When Ta3Ge4Si2 (C222) is calculated with PET-MAD-S 1.6 (machine-learned potential), the volume is 15.3 Å³ per atom.
In the lab, CsHgBr3 (P32) at ambient pressure shows a volume of 37.04 Å³/atom (296 K, diffraction). When CsHgBr3 (I4/mcm) (at 0.5 GPa) is calculated with PET-OMat-S (machine-learned potential), the volume is 35.8 Å³ per atom.
When zincblende hafnium(IV) carbide (F-43m) is calculated with LDA, the volume is 15.2 Å³ per atom.
When Ni2PtPd (R-3m) is calculated with PET-OMat-S (machine-learned potential), the volume is 13.4 Å³ per atom.
When PtMnSb (F-43m) is measured, the volume is 19.86 Å³/atom (diffraction). We ran r²SCAN on C1b PtMnSb and found that its volume is 20.0 Å³ per atom.
When CaNaO2 (P4/mmm) is calculated with r²SCAN, the volume is 13.5 Å³ per atom.
We ran PBEsol on Ti2ZrBa3O9 (Pmm2) (+1% axial strain in the [001] direction) and found that its volume is 13.5 Å³ per atom.
In experiments on Fe3Si (Fm-3m), the volume is 11.34 Å³/atom (diffraction). When triiron silicide (Pm-3m) is calculated with PBE, the volume is 11.5 Å³ per atom.
We ran MACE-MPA-0 (machine-learned potential) on AgRb5Te3 (P-62m) and found that its volume is 50.1 Å³ per atom.
When Zr2Sc2O7 (Fd-3m) is calculated with SevenNet-0 (machine-learned potential), the volume is 12.5 Å³ per atom.
When AlB7N8 (Cmm2) (-2% uniaxial strain along [001]) is calculated with GFN1-xTB (tight binding) (remark: doubtful: it relaxed to a cell whose proportions differ from the given one's by over 8%), the volume is 10.1 Å³ per atom.
We ran Stillinger-Weber (force field) on ordered ZnS0.5Se0.5 (R3m) (at a pressure of 3 GPa) and found that its volume is 20.7 Å³ per atom.
We ran PBE+U on Fe3La4O10 (I4/mmm) and found that its volume is 13.1 Å³ per atom.
When PbSrSiGeO6 (Pmmm) ((001) in-plane biaxial strain of +1.5%) is calculated with PBE+D3(BJ), the volume is 11.2 Å³ per atom.
When NaCsSe (P4/nmm) is measured, the volume is 33.56 Å³/atom (diffraction). When NaCsSe (P4/nmm) is calculated with PET-MAD-S 1.6 (machine-learned potential), the volume is 38.4 Å³ per atom.
As measured, CaSnO3 (Pm-3m) has a volume of 12.28 Å³/atom (diffraction). We ran PBEsol on cubic perovskite calcium metastannate and found that its volume is 12.9 Å³ per atom.
Experimentally, unstrained ZnS (P63mc) has a volume of 19.81 Å³/atom (diffraction). We ran LDA on wurtzite ZnS (P63mc) (+2.25% uniaxial strain along [0001]) and found that its volume is 18.7 Å³ per atom.
We ran PET-OMat-S (machine-learned potential) on PdCo4Fe5 (P4/mmm) ((001) in-plane biaxial strain of +0.5%) and found that its volume is 12.0 Å³ per atom.
When MoRuN2 (R-3m) (at a pressure of 4 GPa) is calculated with PBEsol, the volume is 9.5 Å³ per atom.
When SnHgF6 (P4/mmm) is calculated with LDA, the volume is 19.3 Å³ per atom.
We ran GFN1-xTB (tight binding) on ordered Sn0.2Si0.8C (R3m) ((0001) in-plane biaxial strain of +3%) and found that its volume is 12.2 Å³ per atom.
When In6Ag4Rb (P-6m2) (at a pressure of 2 GPa) is calculated with PBEsol, the volume is 22.5 Å³ per atom.
We ran PBEsol on Sr2BaO3 (P-3m1) (P3m1-type order, 33% pairs of dissimilar atoms) and found that its volume is 18.1 Å³ per atom.
As measured, unstrained Fe2TiO5 (C2/c) has a volume of 10.43 Å³/atom (diffraction). When Fe2TiO5 (Cmc21) (-3% uniaxial strain along [100]) is calculated with PET-OMat-S (machine-learned potential), the volume is 11.7 Å³ per atom.